crystal; symmetry; case; method; remark; result; measured
O₅SbTa; I4mm; at 5 gigapascals; GLLB-SC; -; calculated electronic band gap 4.65 eV; -
LuNi2B2C; I4/mmm; +3% biaxial strain in the (001) plane; PBEsol; -; ε_⊥ (normal to the (001) plane) -3.091 %; -
β-stannous selenide; -; -; rev-vdW-DF2; -; V/N 26.8 Å³/atom; SnSe (Fm-3m): volume = 27.27 Å³/atom (diffraction)
L12 Pt3In; Pm-3m; -; PBE; -; "c44 81.92 GPa; Poisson's ratio (Voigt–Reuss–Hill average) 0.352; longitudinal sound velocity v_l (polycrystalline) 4.019 km/s; polycrystalline transverse sound velocity 1.919 km/s; θ_D^el 251.9 K"; Debye temperature = 272 K (Cu3Au type, calorimetric, extrapolated to 0 K)
ordered Ge₀.₂₅Si₀.₇₅O₂; P3; biaxial ε_∥ = -2.4%, (0001) plane; PBEsol; -; calculated minimum direct energy gap 4.816 eV; -
ordered Zn₀.₂₅Cd₀.₇₅Te; P4̄3m; ε_[110] = -2.4%, uniaxial; MACE-MPA-0 (machine-learned potential); without LO-TO splitting; highest optical phonon frequency at Γ 152 1/cm; -
ordered Sn₀.₇₅Ge₀.₂₅Te₂; P2/m; -; LDA; -; D(E) averaged from about 0.4 eV below to about 0.4 eV above E_F 0.569 states/eV per atom; -
Cd2InSbO2; I4/mmm; at 5 GPa; PBEsol; -; V/N 17.5 Å³/atom; -
HIKLi; P4mm; -; HSE06@PBE; -; calculated minimum direct energy gap 4.786 eV; -
Br₃CsCu₂; Cmcm; -; PBE+D3; doubtful: it relaxed to a cell whose proportions differ from the given one's by over 8%; calculated electronic band gap 1.44 eV; optical gap = 3.89 eV (powder, photoluminescence excitation peak at room temperature)
Cr₂CsP₂; I4/mmm; -; r²SCAN; -; V/N 23.8 Å³/atom; -
BO₄Ta; I4₁/amd; -; PBE; -; calculated minimum direct energy gap 3.490 eV; -
ordered ScIn₀.₅Ga₀.₅YN₃; C2; -; PBEsol; -; "density 6.035 g/cm^3; average nearest-neighbor distance ⟨d_NN⟩ 2.196 Å; lattice parameter along the a axis 10.84 Å; b 9.693 Å; length of lattice vector c 5.694 Å; lattice parameter β (conventional cell) 99.26 °"; -
InPdSc₂; F4̄3m; -; PBEsol; -; V/N 18.8 Å³/atom; -
B2 ScAg; Pm-3m; -; SevenNet-l3i5 (machine-learned potential); -; "longitudinal sound velocity v_l (polycrystalline) 3.909 km/s; polycrystalline transverse sound velocity 1.757 km/s; θ_D^el 215.9 K"; -
ordered Cd₀.₅Zn₀.₅Se₀.₅Te₀.₅; P3m1; biaxial ε_∥ = +0.75%, (112̄0) plane; PBE; -; V/N 29.7 Å³/atom; -
Mo₂PS₂; R3̄m; at 4.5 gigapascals; LDA; -; D(E) averaged from about 0.2 eV below to about 0.2 eV above E_F 0.646 states/eV per atom; -
NbO₄Ti; Cmmm; uniaxial strain ∥ [001]: +3%, transverse dimensions constant; PBE; -; "average nearest-neighbor distance ⟨d_NN⟩ 2.031 Å; minimum first-shell coordination distance d_min of O 2.016 Å; maximum distance from O to its first-shell neighbors 2.055 Å"; -
CdPbSeTe; P3m1; -; RPBE; -; average electron effective mass 0.18 mₑ; -
C₆Si₅Zr; P3m1; -; r²SCAN; -; "density 3.731 g/cm^3; average nearest-neighbor distance ⟨d_NN⟩ 1.913 Å; lattice parameter along the a axis 3.145 Å; length of lattice vector c 15.78 Å; mean distance d_avg of the 4 nearest atoms from the Zr site 2.125 Å"; -
NbW2Mo; P4mm; -; PBEsol; -; incompressibility 276 GPa; -
ordered Cs₀.₅Na₀.₅I; P3̄m1; -; PBE; -; heat of formation -1.47 eV per atom; -
Fe₁₇Th₂; R3̄m; -; LDA; -; magnetic moment 1.15 μB per atom; net moment = 1.6 μB/atom (at 5 K, by SQUID magnetometry, on a powder)
strontium zirconium trioxide; P4mm; at 6 gigapascals; PBE; -; V/N 14.1 Å³/atom; SrZrO3 (Pnma) at ambient pressure: volume = 13.79 Å³/atom (diffraction)